Crystal & Space group & System & Method & Remark & Result & lab value \\
\hline
ordered GaSe$_{0.75}$S$_{0.25}$ & P3m1 & -1.5% biaxial strain in the (0001) plane & r2SCAN+D3(BJ) & - & direction-averaged hole mass m$_{h}$ (harmonic mean) 0.385 mₑ; strain energy E$_{s}$ 4.805 meV/atom; direction-averaged in-plane stress σ$_{ip}$ (positive for tension) -2.079 GPa & - \\
CrMoO$_{6}$ & P4/mmm & on the lattice of WMoO6 & GGA-PBE & - & density of states within about 0.2 eV of the Fermi energy 0.504 states/eV per atom; highest spin magnetic moment among all atomic sites 0.345 μ_B & - \\
hexagonal LiZnSb & P63mc & at 6 GPa & PBE+D3 & - & direction-averaged hole mass m$_{h}$ (harmonic mean) 0.175 mₑ & - \\
Ce2ZrSe6 & P-3m1 & - & DFT-LDA & - & mean atomic volume 24.3 Å^3/atom & - \\
Hf$_{3}$SiO$_{8}$ & I$\bar{4}$2m & - & GGA-PBEsol & - & direction-averaged hole mass m$_{h}$ (harmonic mean) 2.056 mₑ & - \\
TiNiSi$_{2}$ & Pmn2$_{1}$ & - & GGA-PBE & - & mean atomic volume 13.2 Å^3/atom & - \\
ZrTiCN & P4/mmm & - & GGA-PBEsol & - & C$_{13}$ 112.1 GPa; C$_{33}$ 509.7 GPa; C$_{44}$ 161.0 GPa; Hill-averaged Poisson ratio 0.215; longitudinal wave velocity of the polycrystalline aggregate 9.048 km s⁻¹; polycrystalline transverse sound velocity 5.452 km s⁻¹ & ZrTiCN (alloy, Fm-3m): Poisson's ratio 0.21 (sound velocity) \\
In2Ga3Al3N8 & Pm & - & HSE06@PBE & - & theoretical smallest direct gap 2.105 eV & - \\
rhombohedral LuYAl2O6 & R32, #155 & - & LAK & - & formation enthalpy -3.61 eV atom⁻¹ & - \\
fcc titanium & - & - & PET-OMat-S (machine-learned potential) & - & longitudinal wave velocity of the polycrystalline aggregate 5.320 km s⁻¹; polycrystalline transverse sound velocity 2.724 km s⁻¹; Debye temperature from elastic wave velocities 351.7 K & Ti (P63/mmc): longitudinal speed of sound 6.3 km/s, transverse speed of sound 3.12 km/s (commercially pure); Ti (phase not stated): Debye temperature 420 K (low temperature limit) \\
Ba3V2O7 & I4/mmm & on the lattice of Ba3Zr2O7 & GGA-PBE & - & mean nearest-neighbour distance 2.174 Å; average distance from the V site to its 6 nearest neighbors 2.042 Å & - \\
Mg$_{2}$Zn$_{4}$Se$_{3}$Te$_{3}$ & P3m1 & - & r²SCAN & - & direction-averaged hole mass m$_{h}$ (harmonic mean) 0.346 mₑ & - \\
ordered MgSi$_{0.5}$Ge$_{0.5}$O$_{3}$ & R3 & - & GGA-PBE & - & direction-averaged hole mass m$_{h}$ (harmonic mean) 2.305 mₑ & - \\
Li$_{2}$MnF$_{4}$ & Cmmm & +2% biaxial strain in the (001) plane, other dimensions held & MACE-MPA-0 (machine-learned potential) & - & strain energy E$_{s}$ 4.122 meV/atom; direction-averaged in-plane stress σ$_{ip}$ (positive for tension) 2.603 GPa & - \\
Li3Sb & Fm-3m & - & PET-OMat-S (machine-learned potential) & - & K$_{0}$ 32 GPa & - \\
ordered BaHf$_{0.5}$Zr$_{0.5}$O$_{3}$ & P4/mmm & -1.5% uniaxial strain along [110], other dimensions held & GGA-PBEsol & - & strain energy E$_{s}$ 3.408 meV/atom; σ$_{uniaxial}$ (tensile > 0) -4.709 GPa & - \\
NbRuO$_{4}$ & Cmmm & - & GGA-PBE & - & density of states within about 0.2 eV of the Fermi energy 0.656 states/eV per atom & - \\
yttrium nickelate (YNiO$_{3}$) & R$\bar{3}$c & - & r²SCAN & - & density of states within about 0.2 eV of the Fermi energy 0.360 states/eV per atom & - \\
CdZnS2 & P3m1 & - & PET-OMAD-S+D3(BJ) (machine-learned potential) & without LO-TO splitting & ω$_{max}$(Γ) 337 cm⁻¹ & - \\
Ge$_{2}$SiN$_{4}$ & Pm & +1% biaxial strain in the (001) plane & GGA-PBEsol & - & cell parameter a 7.983 Å; unit-cell edge length b 3.053 Å; cell parameter along the c axis 7.881 Å; D$_{calc}$ 4.599 g/cm3; mean nearest-neighbour distance 1.791 Å; smallest first-neighbour distance of nitrogen 1.738 Å & - \\
wurtzite cadmium selenide & - & - & GGA-PBEsol & - & mean atomic volume 28.0 Å^3/atom & volume 28.05 Å³/atom (diffraction) \\
tungsten (W) & - & - & DFT-LDA & - & mean atomic volume 15.5 Å^3/atom & volume 15.85 Å³/atom (diffraction) \\
VNbO$_{4}$ & I$\bar{4}$m2 & spins ferromagnetic & GGA-PBE & doubtful: it includes the strain energy of another functional's geometry & formation enthalpy -2.46 eV atom⁻¹ & - \\
ordered Ge$_{0.5}$Si$_{0.5}$O$_{2}$ & C222$_{1}$ & +2% uniaxial strain along [001] & GGA-PBEsol & - & cell parameter a 7.071 Å; unit-cell edge length b 7.074 Å; cell parameter along the c axis 7.154 Å; D$_{calc}$ 3.057 g/cm3; mean nearest-neighbour distance 1.649 Å; smallest first-neighbour distance of oxygen 1.630 Å & - \\